Calculated properties

Er$_7$In$_9$O$_{24}$ in R-3, rhombohedral
functional: r²SCAN
ρ: 7.87 g/cc
ΔE vs. competing phases: 29 meV atom⁻¹

Y4Si12O5 in P-3m1
functional: HSE
theoretical minimum direct energy gap: 2.19 eV

LaBiO$_3$ in R3c, rhombohedral
functional: HSE
volume per atom: 17.8 Å^3/atom

Na$_3$Au$_5$S$_4$ in Ccce, orthorhombic
functional: r²SCAN
heat of formation: -0.62 eV per atom

hexagonal lanthanum(III) oxide
functional: HSE
theoretical minimum direct energy gap: 5.40 eV
ρ: 6.62 g/cc
ΔE vs. competing phases: 19 meV atom⁻¹
measured: density = 6.51 g/cm³ (hexagonal, X-ray); La2O3 (C-form, Ia-3): optical gap = 5.6 eV (film, onset of strong absorption, UV absorption edge)

GeP in P42/m
functional: G₀W₀@r²SCAN
minimum over k of E$_c$(k) − E$_v$(k) in r2SCAN-based G0W0: 1.50 eV
energy difference between the lowest direct and fundamental quasiparticle gaps (G₀W₀, r²SCAN starting point): 0.72 eV
measured: GeP (C2/m): band gap = 0.9 eV

α-ThSi2-type LaSi2 in I41/amd
functional: r²SCAN
volume per atom: 21.9 Å^3/atom

Cu$_2$WO$_4$ in Fd-3m, cubic
functional: GGA-PBEsol
heat of formation: -1.21 eV per atom

Ac$_2$MgIn in Fm-3m, cubic, (331) surface
functional: GGA-PBEsol
surface energy γ: 0.83 J/m^2

SrMo$_5$O$_8$ in P2$_1$/c, monoclinic
functional: r²SCAN
net magnetization: 0.00 Bohr magnetons per atom

OsPt7BeSi3 in R3m, (12-32) surface
functional: r²SCAN
surface energy γ: 2.06 J/m^2

V$_3$(O$_2$)F$_{13}$ in P-1, triclinic
functional: r²SCAN+U+rVV10
net magnetization: 0.00 Bohr magnetons per atom

terbium niobate in P2/c, monoclinic, (010) surface
functional: r²SCAN
remark: 4f levels left out
IP: 7.83 eV

Hf$_2$Ni$_2$Sn in P4$_2$/mnm, tetragonal
functional: r²SCAN
K$_0$: 155 GPa

TiRuO$_4$ in Cmmm, orthorhombic
functional: r²SCAN
offset of the first spectral maximum above the first inflection: 1.4 eV

silylpotassium in P2$_1$/m, monoclinic
functional: r²SCAN
net magnetization: 0.00 Bohr magnetons per atom

Ag3DyCs2Te4 in Pnma
functional: r²SCAN+rVV10
volume per atom: 32.4 Å^3/atom

Ni$_3$As$_2$Se in P6$_3$/mmc, hexagonal
functional: r²SCAN
heat of formation: -0.28 eV per atom

KNaZn2As2 in P-3m1
functional: HSE
theoretical minimum direct energy gap: 1.30 eV

YSiS in P3m1
functional: r²SCAN
heat of formation: -1.49 eV per atom

CoNi$_7$Si$_8$ in P-1, triclinic
functional: r²SCAN
ρ: 6.08 g/cc
ΔE vs. competing phases: 2 meV atom⁻¹
cohesive energy of the solid: 5.14 eV per atom
total DOS at the Fermi energy: 0.24 per eV per atom

Cu3ZnMnS5 in R3m, wavelength: 555, thickness: 200
functional: r²SCAN
a* (CIE 1976 L*a*b*): 32
yellowness (b*): -22
CIE 1976 a,b chroma: 39
solar absorptance α$_s$ (flat surface): 49 %
luminous transmittance in daylight (200 nm film): 27 %

Cu$_2$AuGa$_8$ in P4/mmm, tetragonal
functional: r²SCAN
net magnetization: 0.00 Bohr magnetons per atom

AcTe$_2$S in Cmcm, orthorhombic, start: PBEsol
functional: G₀W₀@PBEsol
inelastic lifetime τ of 2 eV holes from PBEsol-based G0W0: 11.1 fs
hole IMFP at 2 eV from PBEsol-based G0W0: 5.5 nm
electron IMFP at 5 eV from PBEsol-based G0W0: 2.7 nm